First-principles data

CdAl4P4Te (space group #160) (uniaxial ε_[11-20] = +2%, ε_⊥ = 0) was studied in DFT (r2SCAN), where its lowest Γ-point phonon frequency excluding acoustic modes (imaginary reported as negative) equals 34.37 cm^-1.
MgGeTe2 (space group #166) was studied in r²SCAN-L (remark: doubtful), where its electron effective mass m* equals 0.21 m_e.
In the lab, unstrained RuAl (Pm-3m) shows a band gap of 0 eV (metallic, no gap). Within MGGAC, RuAl (space group #141) (lattice parameters set to RuPt values) is found to have a computed electronic band gap of 0.00 eV.
ordered GeS0.5Se1.5 (space group #8) was studied in rVV10, where its a equals 11.01 Å, its b-axis length equals 6.165 Å, its cell parameter along the c axis equals 6.019 Å, its crystallographic density D_x equals 4.014 g/cm³, its ⟨d_NN⟩ equals 2.353 Å and its angle between the a and c axes of the conventional cell equals 123.0 degrees.
Pt2AuIn (space group #123) was studied in DFT-PBEsol, where its incompressibility equals 201 GPa.
Rb2La2SSe3 (space group #156) (lattice parameters set to Cs2La2SSe3 values) was studied in DFT-PBEsol, where its lowest Γ-point phonon frequency excluding acoustic modes (imaginary reported as negative) equals 26.10 cm^-1, its direction-averaged optical dielectric constant equals 5.094, its directionally averaged long-wavelength refractive index equals 2.257 and its birefringence (n_e − n_o) equals -0.285.
In experiments on unstrained TiSi2 (Fddd), the volume is 14.14 Å³/atom (diffraction). Within DFT (r2SCAN), C54 TiSi2 (+1.2% uniaxial deformation along [100]) is found to have a volume of 14.1 Å3/atom.
Al6P2AsSb3 (space group #156) (+3% biaxial strain parallel to (11-20)) was studied in optB88-vdW, where its energy relative to the unstrained structure equals 17.93 meV per atom and its mean biaxial stress (tension positive) equals 3.647 GPa.
TiNiCuAl (space group #216) (-0.5% biaxial strain parallel to (001)) was studied in DFT-PBEsol, where its lowest Γ-point phonon frequency excluding acoustic modes (imaginary reported as negative) equals 132.7 cm^-1.
Hg2PdCu3 (space group #164) was studied in DFT (r2SCAN), where its volume equals 15.0 Å3/atom.
IrSi2 (space group #64) was studied in hybrid DFT (HSE06) (remark: without LO-TO splitting), where its maximum zone-center phonon frequency (no LO-TO splitting) equals 483 cm^-1.
β-BaZrF6 was studied in PET-OMat-S (machine-learned potential) (remark: without LO-TO splitting), where its maximum zone-center phonon frequency (no LO-TO splitting) equals 538 cm^-1.
Sc2AlN (space group #194) was studied in HSE12s (remark: without LO-TO splitting), where its maximum zone-center phonon frequency (no LO-TO splitting) equals 479 cm^-1.
Within GW (G0W0 from r²SCAN), Al3PAsSb (space group #21) (-2% uniaxial deformation along [010]) is found to have a computed electronic band gap of 1.65 eV.
Nb6NiGa (space group #200) was studied in HSE03, where its computed electronic band gap equals 0.00 eV.
Within hybrid DFT (HSE06), Ag4LaY (space group #216) is found to have a formation enthalpy of -0.17 eV atom⁻¹.
Within PET-OMAD-S (machine-learned potential), Lu3SeS2 (space group P-3m1) (remark: without LO-TO splitting) is found to have a maximum zone-center phonon frequency (no LO-TO splitting) of 283 cm^-1.
Within N12-SX, Y2InSn (space group #38) is found to have a computed electronic band gap of 0.00 eV.
Within DFT (r2SCAN), AuCuGa2Te3Se (space group #8) is found to have an average nearest-neighbor distance around Te (CN = 4) of 2.644 Å and an average nearest-neighbor distance around Se (CN = 4) of 2.505 Å.
Within DFT-PBEsol, MgCd3SeS3 (space group Amm2) is found to have an incompressibility of 58 GPa.
Al5As4Sb (space group I-4) was studied in DFT-PBEsol, where its volume equals 24.0 Å3/atom.
Within vdW-DF2, SrMg5 (space group #191) is found to have a formation enthalpy of -0.06 eV atom⁻¹.
Within DFT (r2SCAN), Rb2MgHgF6 (space group Fm-3m) is found to have an electron effective mass m* of 0.62 m_e.
ZnCd2Al3Bi3Te3 (space group #8) was studied in DFT (r2SCAN), where its volume equals 32.5 Å3/atom.